Calculated properties

According to PBE0@PBE, high quartz (silica) has a computed E_g^dir of 8.488 eV. In experiments on SiO2 (P42/mnm), the optical gap is 8.75 eV (single crystal, 290 K, optical absorption threshold).

At the DFT (PBEsol) level, AlGaB2N4 in P3m1, no. 156 (+0.75% biaxial strain in the (0001) plane) shows a volume per atom of 8 Å^3/atom.

At the r2SCAN+rVV10 level, A15 Nb3Sb (+2% biaxial strain in the (111) plane) shows a computed band-gap energy of 0.0 eV. Measurements on unstrained Nb3Sb (Pm-3n) find a band gap of 0 eV (a metal, no gap).

According to GLLB-SC, an ultrathin sheet of SnPbS2 (+1.5% biaxial strain in its plane) (remark: doubtful) has an electron effective mass m* of 0.24 m₀.

At the DFT (PBEsol) level, GeSiCSn in P3m1, no. 156 shows a volume per atom of 18 Å^3/atom.

According to DFT-LDA, Ti4ZrN5 in R-3m, no. 166 (+0.8% biaxial strain in the (0001) plane) has a volume per atom of 10 Å^3/atom.

According to DFT-LDA, B8N7As in Fmm2, no. 42 has a volume per atom of 10 Å^3/atom.

According to rigid-ion Morse (force field), Zn3MgO4 in R3m, no. 160 (+2% uniaxial strain along [1-100]) has a volume per atom of 12 Å^3/atom.

At the LAK level, B1 barium selenide shows a volume per atom of 38 Å^3/atom. Measurements on BaSe (Fm-3m) find a volume of 35.94 Å³/atom (diffraction).

According to PBEsol+D3, Zn3BeS4 in P3m1, no. 156 (-1% biaxial strain in the (11-20) plane) has a computed E_g^dir of 2.538 eV.

At the DFT-LDA level, TiSiC2 in P3m1, no. 156 (+3% biaxial strain in the (0001) plane, other dimensions held) (remark: doubtful) shows an electron effective mass m* of 0.83 m₀.

According to PBE+D3(BJ), MoWSe4 in P-6m2, no. 187 has an electron effective mass m* of 0.49 m₀.

At the DFT-LDA level, AlNi4CuSe8 in F-43m, no. 216 shows a density of states within about 0.4 eV of the Fermi energy of 0.629 states/eV per atom.

At the PW91 level, W3GeSi5 in Fmm2, no. 42 (+4.5% biaxial strain in the (001) plane) shows a computed band-gap energy of 0.0 eV.

According to GFN1-xTB (tight binding), CSi5 in P3m1 has a G_VRH of 44.20 GPa, a VRH Young's modulus of 114.3 GPa, a C11 of 137.2 GPa, a C12 of 69.83 GPa, a C13 of 51.60 GPa and a C33 of 215.3 GPa.

At the DFT (PBEsol) level, Mg2CdZn3Se6 in P3m1 (-0.5% biaxial strain in the (11-20) plane) shows a strain along the (11-20) plane normal of 0.508 %.

At the SCAN level, PbGe3 in P3m1, no. 156 (on the lattice of SnGe3) shows a density of states within about 0.2 eV of the Fermi energy of 0.164 states/eV per atom and a Fermi velocity averaged over the Fermi surface of 4.362 10⁵ m/s.

At the PBE+D3(BJ) level, AlGa2PAs2 in C2, no. 5 (+2.25% biaxial strain in the (001) plane) shows a computed E_g^dir of 1.054 eV.

At the DFT (PBEsol) level, TiW4Ru5 in P4/mmm shows a volume per atom of 14 Å^3/atom.

According to optB88-vdW, KYF2I2 in R3m has a computed band-gap energy of 0.0 eV.

According to DFT (r2SCAN), CoSr3Sb2O9 in Immm, no. 71 has a maximum local spin moment of 2.630 μB.

At the r2SCAN+D3(BJ) level, rock salt lithium chloride (+1% biaxial strain in the (001) plane) (remark: doubtful) shows a lowest zone-center optical phonon frequency (negative if imaginary) of 241.1 cm^-1.

According to PET-OMat-S (machine-learned potential), SnSi2GeO8 in C2, no. 5 (+1.2% uniaxial strain along [010]) has a total energy per atom referenced to zero strain of 0.214 meV atom⁻¹ and a σ_uniaxial (tensile > 0) of 0.373 GPa.

According to DFT (PBE), MgZnO2 in Pmn21 has a lowest zone-center optical phonon frequency (negative if imaginary) of 111.9 cm^-1 and an average ε_∞ of 3.729.